formula; symmetry; case; method; remark; result; expt.
MgZnO2; P-4m2; -; HSE06; -; theoretical smallest direct gap 3.696 eV; MgZnO2 (alloy, P63mc): band gap 4.5 eV (film)
Pd3PtAg4; C222; -; EAM (force field); -; volume 15.5 Å³/atom; -
TiTaRuAl5; P4/mmm; -; HLE17; -; density of states within about 0.2 eV of the Fermi level 0.704 states/eV per atom; -
Be2Si2AsP3; C2; -; r²SCAN+D3(BJ); doubtful: it includes the strain energy of another functional's geometry; energy of mixing from BeSiP2 and BeSiAs2 in the I-42d structure 4.027 meV/atom; -
Ge2Sn5Si; Cmm2; (001) plane strained biaxially by -3%; GFN1-xTB (tight binding); doubtful: it relaxed to a cell whose proportions differ from the given one's by over 8%; volume 29.6 Å³/atom; -
RhPt5; C2/m; -; PET-MAD-S 1.6 (machine-learned potential); -; formation energy -0.02 eV/atom; -
Li4SrN2; I4_1/amd; -; vdW-DF2; -; electron effective mass 0.28 m_e; -
MgHg2Zn2Se5; I-4m2; -; HSE06; -; theoretical smallest direct gap 1.339 eV; -
Sc3NiGa3Ge2; P-62m; -; r2SCAN; -; formation energy -0.73 eV/atom; -
MgSnP2O8; C2/m; (100) plane strained biaxially by -1.5%; SevenNet-0 (machine-learned potential); -; volume 11.7 Å³/atom; -
ScZnAlO4; R3m; -; HSE06; -; theoretical band gap 5.07 eV; -
beta-Si3N4; -; -; MS1; -; volume 10.5 Å³/atom; volume 10.39 Å³/atom (200 K, diffraction)
Ca2FeO2F2; I4/mmm; -; PET-OMat-S (machine-learned potential); -; bulk modulus 88 GPa; -
Ti2ZnAl3; Cmmm; -; PBEsol; -; "lowest optical phonon at the zone centre (negative if imaginary) 150.5 cm⁻¹; electron-phonon coupling constant λ 0.225; electrons' mean free path at 300 K 9.052 nm"; -
GeV2S4Se2; P-3m1; -; r²SCAN+rVV10; -; "elastic constant C13 13.52 GPa; elastic constant C33 36.12 GPa; elastic constant C44 12.32 GPa; largest spin moment on one atom 1.203 μB; Poisson's ratio (Hill average) 0.270"; -
SnCdSe2; P6_3mc; at the lattice parameters of SnZnSe2; optB88-vdW; -; theoretical band gap 0.00 eV; -